Simulation summary

When MnNiAs (space group P-62m) is calculated with r2SCAN meta-GGA, the cell volume per atom is 13.7 A^3/atom. When CaSnC2O6 (space group No. 14) is calculated with r2SCAN meta-GGA, the cell volume per atom is 12.6 A^3/atom. When FeMn2SbO6 (space group No. 146) is calculated with r2SCAN+U, the cell volume per atom is 11.4 A^3/atom. When tetradymite (Bi2Te2S) is calculated with r2SCAN+D4, the cell volume per atom is 32.3 A^3/atom. When it is measured, the volume is 32.29 Å³/atom (diffraction). We ran r2SCAN meta-GGA on Na3K2B3 (space group No. 139) (nonmagnetic calculation) and found that its cell volume per atom is 29.8 A^3/atom. We ran r2SCAN meta-GGA on InSbO4 (space group P-421m) (no spin) and found that its cell volume per atom is 12.2 A^3/atom. When Sn8Tl4MgCs4 (space group No. 12) (nonmagnetic calculation) is calculated with r2SCAN meta-GGA, the cell volume per atom is 39.7 A^3/atom. We ran r2SCAN+rVV10 on Ir2CrO7 (space group No. 2) and found that its cell volume per atom is 10.2 A^3/atom. We ran r2SCAN meta-GGA on beta-NaN3 and found that its cell volume per atom is 14.3 A^3/atom. We ran r2SCAN meta-GGA on WNbZrN5 (space group No. 2) and found that its cell volume per atom is 13.4 A^3/atom. We ran r2SCAN meta-GGA on Ru2WO6 (space group P321) and found that its cell volume per atom is 10.5 A^3/atom. We ran r2SCAN meta-GGA on Al2Co (space group No. 189) and found that its cell volume per atom is 12.8 A^3/atom.